Computed values

| Crystal | Space group | Case | Theory | Remark | Result | measured |
|---|---|---|---|---|---|---|
| C15 NbCo2 | Fd-3m | +3% biaxial strain in the (001) plane | MACE-MPA-0 (machine-learned potential) | - | volume 13.1 A^3/atom | unstrained NbCo2 (Fd-3m): volume = 12.95 Å³/atom (diffraction) |
| reidite (ZrSiO4) | I41/a | +2.4% biaxial strain in the (001) plane | DFT (PBEsol) | without LO-TO splitting | maximum zone-center phonon frequency (no LO-TO splitting) 824 cm⁻¹ | unstrained ZrSiO4 (I41/a): highest zone-centre phonon = 887 cm⁻¹ (298 K, Raman) |
| tetragonal BAl4N2As3 | I-4m2, #119 | - | rVV10 | - | E_f -0.46 eV per atom | - |
| half-Heusler TaFeSb | - | +2.4% (111) biaxial strain | MS1 | - | volume 17.5 A^3/atom | - |
| tetragonal Ti3MoWAl | I4/mmm, #139 | - | PET-OMat-S (machine-learned potential) | - | bulk modulus K 141 GPa | - |
| wurtzite BeO | P63mc | - | DFT (PBEsol) | - | lowest q = 0 optical phonon frequency ν_opt (minus sign if imaginary) 324.0 cm⁻¹; mean high-frequency relative permittivity 3.129; direction-averaged n(0) 1.769; signed birefringence (nε − nω) 0.019 | electronic permittivity = 2.9 (square of refractive index), refractive index = 1.72 (hexagonal, at 589 nm), size of the birefringence = 0.015 (bromellite, at 589 nm) |
| cubic In2MnZnF6 | Fm-3m, #225 | biaxially strained by +2% in the (110) plane, cell otherwise fixed | OFR2 | - | largest atomic spin magnetic moment 4.575 Bohr magnetons | - |
| BeHgMg2S4 | R3m | - | r2SCAN meta-GGA | - | static εr 10.0 | - |
| monoclinic RbNaTl2BrCl3 | Pm, #6 | - | PET-OMAD-S (machine-learned potential) | - | G_Hill 7.47 GPa; Hill Young's modulus EH 19.52 GPa; VRH Poisson's ratio 0.305; longitudinal wave speed cL in a polycrystal 2.396 km s⁻¹; speed of sound (shear waves, polycrystal) 1.268 km s⁻¹; Debye temperature ΘD from the average sound velocity 133.7 K | - |
| rhombohedral SrClBr | R-3m, #166 | - | DFT (PBEsol) | - | lowest q = 0 optical phonon frequency ν_opt (minus sign if imaginary) 59.34 cm⁻¹ | - |
| rhombohedral Ga2Al3P3N2 | R3m, #160 | - | DFT (PBEsol) | - | volume 16.3 A^3/atom | - |
| trigonal Ti3Zn2Ga | P-3m1, #164 | - | PBEsol+DMFT | - | largest screened d-shell local moment in the paramagnetic phase 0.283 Bohr magnetons; instantaneous d-shell moment (maximum over sites) 1.713 Bohr magnetons; quasiparticle mass renormalization 1.305 | - |